Crystal, Symmetry, System, Method, Remark, Result, measured
AgW3, Fm-3m, -, PBEsol, -, lowest optical phonon at the zone centre (negative if imaginary) 93.05 cm⁻¹, -
ScAgCu2F8, I-4, (001) plane strained biaxially by +1.2%, HSE06, -, lattice constant a 5.420 Å; lattice constant c 10.39 Å; density 4.702 g/cm³; mean distance to the nearest neighbour 1.969 Å; shortest distance from Sc to its first shell of neighbours 2.097 Å; longest distance from Sc to its first shell of neighbours 2.236 Å, -
Ga2AlAs3, Cm, -, r2SCAN, -, volume 22.8 Å³ per atom, -
Ti2Ag, I4/mmm, -, HSE06, -, computed band gap 0.00 eV, -
Ba4Si2N4Br2ICl, P1, with the lattice vectors of Ba4C2N4Br2ICl, LDA, -, computed smallest direct gap 2.466 eV, -
fluorite-type SiO2, -, -, ωB97X, -, computed smallest direct gap 8.992 eV, "SiO2 (P42/mnm): optical gap 8.75 eV (single crystal, 290 K, optical absorption threshold)"
In4NSb3, R3m, at 4.5 GPa, r2SCAN, -, volume 27.7 Å³ per atom, -
Fe5PtPd3Ni, P4mm, -, EAM (force field), without LO-TO splitting, top optical phonon 283 cm⁻¹, -
RbAmO2F2, R-3m, (11-20) plane strained biaxially by +2.25%, PBEsol, -, lattice constant c 20.23 Å; density 6.305 g/cm³; mean distance to the nearest neighbour 2.208 Å; shortest distance from Rb to its first shell of neighbours 2.885 Å; strain normal to the (11-20) plane -1.789 %, -
NbZrW2C4, P2/m, -, AM05, doubtful: it includes the strain energy of another functional's geometry, energy of formation -0.34 eV per atom, -
Co2FeAl4, I4mm, -, r2SCAN+SOC, -, "density of states within about 0.2 eV of the Fermi level 0.397 states/eV per atom; largest spin moment on one atom 2.651 μB; largest orbital moment on one atom, in size 0.052 μB", -
Sc2ZnSb4, P-4m2, -, vdW-DF2, -, volume 27.4 Å³ per atom, -